Computed values

| formula | space group | case | theory | remark | calculated bandgap energy [eV] | observed |
|---|---|---|---|---|---|---|
| CaSnO3 | - | slab cut parallel to the (110) plane, thickness: approx. 12 Å, indexing: ordered cell, substitution: Pb for outermost Ca | DFT (PBEsol) | - | 2.03 | - |
| (11-20) hexagonal KCuTe surface | P63/mmc, hexagonal | 11.0-Å-thick slab | DFT-LDA | - | 1.32 | - |
| K2UF6 | P-62m | (10-10) surface, 22.7 Å film | r2SCAN meta-GGA | - | 0.87 | - |
| monoclinic In2Al2BAs4P | Cm, monoclinic | - | HSE06 hybrid DFT | - | 0.95 | - |
| LaNiSb | P63/mmc | - | HSEsol | - | 0.00 | - |
| orthorhombic SrZnO2 | Pnma, orthorhombic | - | HSE06 hybrid DFT | - | 3.81 | SrZnO2 (Pnma): band gap = 3.95 eV (nanostructure, optical absorption edge) |
| Co5Ga6 | Immm | (001) surface, 12.0 Å film | HSE06 hybrid DFT | - | 0.00 | - |
| (101) tetragonal La4YSn3 surface | I4/mcm, tetragonal | 5.6-Å-thick slab | HSE06 hybrid DFT | - | 0.00 | - |
| tetragonal Pd2Au2Bi | P4/mbm, tetragonal | - | HSE06 hybrid DFT | - | 0.00 | - |
| NdRu2Ge2 | I4/mmm | - | HSE06 hybrid DFT | 4f levels left out | 0.00 | - |
| (100) orthorhombic HfIrGe surface | Pnma, orthorhombic | 6.5-Å-thick slab | HSE06 hybrid DFT | - | 0.00 | bulk HfIrGe (Pnma): band gap = 0 eV (a metal, no gap) |
| La4Zn3Ga | R-3m | (11-20) surface, 13.1 Å film | r2SCAN+SOC | - | 0.00 | - |